Computed values

At the r2SCAN+rVV10 level, infinite-layer CuO₂Sr shows a DOS within ~0.2 eV of E_F of 0.173 states/eV per atom and a Fermi-surface average of v_F of 6.951 10⁵ m/s.

At the HSE06 level, orthorhombic AlBGaP₃ (No. 44) shows a calculated electronic band gap of 1.5 eV.

At the r2SCAN level, rhombohedral BaInPtZn (No. 160) (-0.75% uniaxial strain along [0001]) (remark: without LO-TO splitting) shows a highest Γ-point phonon frequency of 182 cm⁻¹.

According to PBEsol, tetragonal GeVZr (No. 129) (remark: without LO-TO splitting) has a highest Γ-point phonon frequency of 312 cm⁻¹.

According to PBEsol, orthorhombic AgK₂LiSeTe (No. 24) (remark: doubtful) has an orientationally averaged effective hole mass (harmonic average) of 0.417 mₑ.

At the vdW-DF2 level, Al2InGaPSb3 (Amm2) (remark: without LO-TO splitting) shows a highest Γ-point phonon frequency of 308 cm⁻¹.

According to rVV10, hexagonal Al₆PtSi₂ (No. 189) has a DOS within ~0.2 eV of E_F of 0.269 states/eV per atom.

At the HSE06 level, tetragonal Cu₆MoNb (No. 123) shows a DOS within ~0.2 eV of E_F of 0.327 states/eV per atom, an isotropic shear modulus μ (Hill approximation) of 53.97 GPa, a VRH-averaged elastic modulus E of 146.7 GPa, a second-order elastic constant C11 of 288.9 GPa, a second-order elastic constant C12 of 67.76 GPa and a second-order elastic constant C13 of 161.7 GPa.

At the rev-vdW-DF2 level, Ru2Co2Ni (P2/m) (-1% biaxial strain in the (001) plane) shows a DOS within ~0.2 eV of E_F of 1.310 states/eV per atom, a spin polarization near the Fermi level of -27.79 % and a maximum local spin moment of 1.698 Bohr magnetons.

At the r2SCAN level, Sr5MgO6 (C2/m) (+3% biaxial strain in the (100) plane) (remark: without LO-TO splitting) shows a highest Γ-point phonon frequency of 445 cm⁻¹.

According to PET-MAD-S 1.6 (machine-learned potential), monoclinic Se₂SnTe₂Ti (No. 12) (on the lattice of HfSnSe2Te2) (remark: doubtful: it relaxed to a cell whose proportions differ from the given one's by over 8%) has a lowest optical-branch frequency at the BZ center (negative for an imaginary mode) of -75.81 cm⁻¹.

According to vdW-DF, tetragonal Ir₂Nb (No. 139) has a formation energy from the elements of -0.3 eV per atom.

According to r2SCAN, hexagonal GaGeTi₄ (No. 187) has a lowest optical-branch frequency at the BZ center (negative for an imaginary mode) of 121.4 cm⁻¹.

At the r2SCAN+rVV10 level, orthorhombic AgBaP (No. 63) shows a volume of 26 A^3/atom. When AgBaP (P63/mmc) is measured, the volume is 25.76 Å³/atom (diffraction).

According to HSE06, Ca2Ta2O7 (P-1) (on the lattice of Ca2V2O7) has a calculated lowest direct bandgap of 5.868 eV.

According to HSE06+D3, monoclinic C₃IN (No. 11) has a calculated lowest direct bandgap of 4.405 eV.